Simulation summary

Q: What does Stillinger-Weber (force field) give for ordered Cd0.2Hg0.8Se (I-4m2, no. 119)?
A: The volume is 28.1 Å³/atom.

Task: estimate the DFT (PBEsol) result for La2TiFeO6 (P4/mmm, no. 123).
Answer: volume 11.4 Å³/atom

Experiment gives VNi2 (Immm) a volume of 11.57 Å³/atom (diffraction).
Task: estimate the DFT-LDA result for Pt2Mo-type VNi2.
Answer: volume 10.6 Å³/atom

Q: What does DFT (PBEsol) give for FeGeSi (Cmmm, no. 65) ((001) in-plane biaxial strain of -2%)?
A: The volume is 12.6 Å³/atom.